Sc6WO12 in R-3, Na-for-Sc substitution, doped with 8.33% sodium by hybrid DFT (HSE06) => theoretical widest gap near the Fermi level 2.278 eV, theoretical gap between filled and empty levels 1.685 eV, net spin moment of the cell 2 μB, largest spin moment on one atom 0.559 μB
NiCu5Al6 in Cmmm, neutral Cu vacancy (site 2 of 3), supercell size: 36 atoms by hybrid DFT (HSE06) => density of states within about 0.4 eV of the Fermi level 0.162 states/eV per atom
Hf4AuZnC2 in P-6m2, B substituting for C, 1 in 8 by r2SCAN+D3(BJ)-ATM => substitution energy 1.3 eV
ZrNb4CrC6 in P2/m, neutral Zr-on-Nb antisite defect (site 2 of 2), 24-atom cell, chemical potentials of the pure elements by DFT (r2SCAN) (remark: not the ground state; doubtful) => formation energy -0.5 eV
tetragonal AgInS2 by BEEF-vdW => volume 26 Å³ per atom [experiment: volume 24.16 Å³/atom (diffraction)]
Sn2PtSe6 in P-31m by rev-vdW-DF2 => bulk modulus 32 GPa
Ba2In2O5 in C2/m, (001) surface plane, film thickness 5.9 Å by HISS => ionization potential 6.5 eV
YPt2Al in P63/mmc, (10-10) surface, 11.2 Å film by DFT (r2SCAN) => surface energy 1.9 J/m²
wolframite-type MgWO4, Sc-for-W substitution, 1 of 4 replaced by TPSS (remark: doubtful: it includes the strain energy of another functional's geometry) => substitution energy 3.3 eV
EuHfS3 in Pnma by DFT (r2SCAN) => volume 23 Å³ per atom
HfTi2Ir2PdZnIn2 in Amm2 by hybrid DFT (HSE06) => density of states within about 0.4 eV of the Fermi level 0.378 states/eV per atom
14H-PbI2 by r2SCAN+rVV10 => volume 42 Å³ per atom [experiment: PbI2 (R-3m): volume 41.84 Å³/atom (diffraction)]
NbWMoSe6 in Cm, Bi-for-Se substitution (site 3 of 6), 1 of 18 replaced by r2SCAN+D3(BJ) => lattice constant a 13.27 Å, lattice constant b 3.344 Å, lattice constant c 10.10 Å, mean distance from the doped site to its 3 nearest neighbours 2.922 Å, change in volume per atom 1.781 %
W3MoS4Se2Te2 in P3m1, neutral S vacancy (site 4 of 4), 36-atom cell, from the pure elements by rVV10 => formation energy 3.7 eV
CuRhSnSe4 in Imma, Ti-for-Rh substitution, 1 of 4 replaced by DFT-PBEsol (remark: doubtful: the moment doesn't fit the electron count, so bands are partly filled on this k-mesh) => net spin moment of the cell 0.669 μB, largest spin moment on one atom 0.488 μB
Hf6Zr2N in Fm-3m, (111) surface, 10.3 Å film by optB88-vdW => density of states within about 0.2 eV of the Fermi level 1.279 states/eV per atom